{"compound": "Pt2Mg5Ba", "space_group": "No. 71", "system": "(010) face, 12.2 Å thin film", "method": "r2SCAN meta-GGA", "near-Fermi-level density of states (DOS, window half-width ≈ 0.2 eV) [states/eV per atom]": 0.539}
{"compound": "ScHfTaO6", "space_group": "P42nm", "system": "neutral Hf vacancy, 36-atom cell", "method": "r2SCAN+D3(BJ)", "total spin moment m_s of the cell [Bohr magnetons]": 4, "maximum spin magnetic moment on a single atom [Bohr magnetons]": 1.056}
{"compound": "Ni2YSb2", "space_group": "No. 129", "system": "(100) face, 4.4 Å thin film", "method": "HSE06 hybrid DFT", "vacuum work function [eV]": 4.44}
{"compound": "HgIn6Te4", "space_group": "No. 2", "method": "DFT (PBEsol)", "computed energy band gap [eV]": 0.00}
{"compound": "2H delafossite AlAgO2", "system": "point defect P_O, site fraction 1/16", "measured": "undoped AlAgO2 (Pna21): band gap = 2.95 eV (powder)", "method": "DFT (PBEsol)", "computed widest band gap in the vicinity of the Fermi level [eV]": 0.310, "computed energy gap between occupied and unoccupied states [eV]": 0.000}
{"compound": "ZnAgAu2", "space_group": "No. 123", "method": "DFT (PBEsol)", "near-Fermi-level density of states (DOS, window half-width ≈ 0.2 eV) [states/eV per atom]": 0.269, "average Fermi velocity [10⁵ m/s]": 10.60, "G_Hill [GPa]": 24.62, "isotropic Young's modulus in the Voigt–Reuss–Hill (VRH) scheme [GPa]": 69.87, "single-crystal elastic constant C11 [GPa]": 157.5, "single-crystal elastic constant C12 [GPa]": 130.5}
{"compound": "CoPtNi3", "space_group": "I4mm", "method": "DFT (PBEsol)", "bulk modulus B_0 [GPa]": 240}
{"compound": "BaThSb2", "space_group": "R-3m", "method": "r2SCAN meta-GGA", "volume [Å3/atom]": 38.1}